DFT-PBEsol predicts that rocksalt ErSb (No. 225) has a V/N of 29 Å^3/atom. Experimentally, it has a volume of 28.46 Å³/atom (diffraction).
RPBE predicts that NaCl-type LiBr (under 5 GPa pressure) has a V/N of 19 Å^3/atom. Measurements on LiBr (Fm-3m) at ambient pressure find a volume of 20.81 Å³/atom (diffraction).